Computed values

Na₂Np₂VS₆ (No. 12) | r²SCAN shifted to the HSE06 gap | computed blueshift of the absorption onset from the bandgap: 0.07 eV | energy at which direct absorption first reaches 10 per micrometre: 2.05 eV | direct contribution to the absorption coefficient at 589 nm: 10 per μm | ideal solar cell efficiency for a 0.5 μm thick absorber with direct absorption only: 30.2 %
ordered ZrCuGe₀.₅Si₀.₅P (No. 115) | r2SCAN | Zr 4d contribution to N(E_F) in states per eV per Zr atom: 0.25 | Cu 3d contribution to N(E_F) in states per eV per Cu atom: 0.033 | Ge 4s contribution to N(E_F) in states per eV per Ge atom: 0.014 | Ge 4p contribution to N(E_F) in states per eV per Ge atom: 0.088 | Si 3p contribution to N(E_F) in states per eV per Si atom: 0.099 | P 3p contribution to N(E_F) in states per eV per P atom: 0.078
NaNb₃O₈ (No. 72) | r2SCAN | hydrostatic pressure coefficient of the energy gap: 2.8 meV/GPa | computed band gap volume deformation potential: -0.52 eV | computed dE_g^dir/d ln V: -0.89 eV | bulk modulus: 187 GPa
Mn3PaSe6 (R3) | r2SCAN | volume per atom: 24.0 Å^3/atom
AuTi2S4 (Fd-3m) | r2SCAN | volume per atom: 19.3 Å^3/atom
V₂(PO₄)₃ (No. 14) | r²SCAN+U | distance between the nearest phosphorus and oxygen atoms: 1.51 Å | distance between the nearest vanadium and oxygen atoms: 1.80 Å
MnPt₃ (No. 139) | r2SCAN | volume per atom: 15.0 Å^3/atom [lab value: MnPt3 (Pm-3m): volume = 14.83 Å³/atom (diffraction)]
CsTiON (No. 29) | r2SCAN | mean Bader atomic volume of cesium: 32.9 Å3 | mean Bader atomic volume of titanium: 8.7 Å3 | mean Bader atomic volume of oxygen: 17.4 Å3 | mean Bader atomic volume of nitrogen: 17.7 Å3
Ca₂Rh₃PdSn₄ (No. 115) | r2SCAN | 4d-projected electron count per Rh site in the occupied bands: 8.6 | occupied Rh 4d band center relative to the Fermi level: -2.41 eV | 4d-projected electron count per Pd site in the occupied bands: 9.4 | occupied Pd 4d band center relative to the Fermi level: -3.48 eV | 5s-projected electron count per Sn site in the occupied bands: 1.4 | occupied Sn 5s band center relative to the Fermi level: -7.88 eV
Ba₆Nb₂O₁₁ (No. 1) | r2SCAN | elastic constant C44: 41.0 GPa | elastic constant C55: 37.0 GPa | elastic constant C66: 33.5 GPa | elastic constant C14: 0.0 GPa | elastic constant C15: -0.9 GPa | elastic constant C16: 4.3 GPa
Sn₄As₃Se (No. 65) | r²SCAN+rVV10 | distance between the nearest tin and arsenic atoms: 2.83 Å | distance between the nearest tin and selenium atoms: 2.93 Å
BaFeGa3 (Pm-3m) | r2SCAN | heat of formation: -0.31 eV/atom
Ca₃Pd₄Bi₂ (No. 12) | r2SCAN | Ca 3d contribution to N(E_F) in states per eV per Ca atom: 0.15 | Pd 4d contribution to N(E_F) in states per eV per Pd atom: 0.18 | Bi 6s contribution to N(E_F) in states per eV per Bi atom: 0.013 | Bi 6p contribution to N(E_F) in states per eV per Bi atom: 0.38
CaNi₂(P₂O₇)₂ (No. 1) | r²SCAN+U | net magnetization: 0.00 Bohr magnetons per atom
NiPd₃ (No. 194) | r2SCAN | mean Bader charge on nickel atoms: 0.42 e | mean Bader charge on palladium atoms: -0.14 e
Na₂S₂O₆·2H₂O (No. 62) | r2SCAN | elastic constant C11: 41.9 GPa | elastic constant C12: 14.5 GPa | elastic constant C13: 15.8 GPa | elastic constant C22: 43.7 GPa | elastic constant C23: 22.9 GPa | elastic constant C33: 46.2 GPa